{"compound": "InSbS3", "system": "nanosheet", "method": "HSE06@PBE", "E_vac − E_CBM [eV]": 4.33}
{"compound": "RbBe2BO3F2", "space_group": "R32", "method": "DFT-PBEsol", "volume per atom [Å3/atom]": 12.6, "expt.": "volume = 12.53 Å³/atom (293 K, diffraction)"}